DFT results

formula; symmetry; case; measured; theory; remark; calculated band gap [eV]
Rb₂Cu₂TiS₄ (rubidium copper titanium sulfide); P4₂/mcm; based on the r2SCAN crystal structure; optical gap = 2.19 eV (at an unstated temperature, from optical measurements); PBEsol+DMFT at 600 K with a fixed double counting, paramagnetic; -; 1.60
BaAl4Se7; Pc; -; -; r²SCAN+rVV10; -; 2.89
BiCu₃O₂(SeO₃)₂Cl; Pmmn; -; -; HSEsol; -; 3.14
corundum-type Mg₄Ta₂O₉; P3̄c1; -; -; rVV10; -; 4.13
orthorhombic IrSi; -; -; -; vdW-DF-cx; -; 0.00
ZnAs (zinc arsenide); Pbca; -; band gap = 0.9 eV (diffuse reflectance); r²SCANh; -; 1.05
tetragonal FeSe; -; -; -; revPBE; -; 0.00
Cu2ZnSnS4; I-4; -; -; B3LYP; -; 1.53
CuSe3Br; Pmna; -; CuSe3Br (phase not stated): optical gap = 2.0 eV (single crystal, 298 K, approximate value, spectral reflectance); vdW-DF3-opt2; -; 0.77
zircon-type YAsO4; I41/amd; -; -; optB86b-vdW; -; 3.99
CaAl₄O₇ (calcium aluminum oxide); C2/c; -; -; r²SCAN0; -; 7.02
delta-NaAsSe₂; -; structure from r2SCAN with the rVV10 vdW correction; NaAsSe2 (Pc): band gap = 1.75 eV (powder, optical absorption edge); LC-ωPBE; -; 5.89
triclinic CuWO₄; -; -; band gap = 2.25 eV; r²SCANh; -; 2.74
Cs3As; P63cm; -; -; LDA; -; 0.07
Sr₂Si₅N₈; Pmn2₁; -; optical gap = 4.68 eV (at an unstated temperature, by diffuse reflection, on a powder); vdW-DF3-opt2; -; 3.12
CsInCl3; I4/m; on the r2SCAN+rVV10 structure; optical gap = 2.9 eV (charge-ordered distorted double perovskite, 300 K, optical absorbance in diamond anvil cell); HSE06; -; 2.57
NaB₃O₅; P2₁/c; -; -; B3LYP; -; 7.22
chalcopyrite CuAlSe₂; -; -; band gap = 2.72 eV (298 K, direct); r²SCANh; -; 2.24
Tl₂Hg₃Te₄ (thallium mercury telluride); C2/c; -; optical gap = 0.9 eV (at an unstated temperature); LDA; -; 0.36
calcite-type VBO3; R-3c; -; -; HSE06; -; 2.81
orthorhombic PdSe₂; Pbca; -; band gap = 0.49 eV (layered pentagonal, 300 K, photoconductor spectral response); vdW-DF3-opt2; -; 0.00
EuZnGeS₄; Fddd; based on the r2SCAN crystal structure; EuZnGeS4 (orthorhombic, Fdd2): band gap = 2.26 eV (single crystal); HISS; -; 1.27
half-Heusler HoNiSb; -; based on the r2SCAN crystal structure; band gap = 0.15 eV (thermal activation gap); r²SCAN0; 4f levels left out; 1.10
TbPO4; I41/amd; -; -; optB88-vdW; 4f levels left out; 5.97
CrF₃ (chromium fluoride); R3̄c; -; -; PBE; -; 1.73
AuCl₃ (gold chloride); P2₁/c; -; -; AM05; it relaxed far from the starting structure; 1.72
RbSn₂Br₅ (rubidium tin bromide); I4/mcm; -; band gap = 3.08 eV (powder, diffuse reflectance); HSE06, corrected for spin-orbit coupling; -; 3.08
TlAgTe₂ (thallium silver telluride); I4̄m2; structure from r2SCAN with the rVV10 vdW correction; TlAgTe2 (phase not stated): band gap = 0.6 eV; HSE06 with spin-orbit coupling; -; 0.00
FeI2; P-3m1; on the r2SCAN+U+rVV10 structure; -; G0W0 from HSE06; -; 3.08
Rb₃Sb₂Br₉; P3̄m1; structure from r2SCAN with the rVV10 vdW correction; optical gap = 2.48 eV (at an unstated temperature); G0W0 from HSE06; -; 3.31
SbTeI; C2/m; -; SbTeI (phase not stated): optical gap = 1.28 eV (in the basal plane, E perpendicular to c); vdW-DF3-opt2; -; 0.70
RbSc(SeO3)2; P63mc; on the r2SCAN structure; optical gap = 4.9 eV (298 K, UV-vis diffuse reflectance); r²SCAN with its own U and V; -; 5.31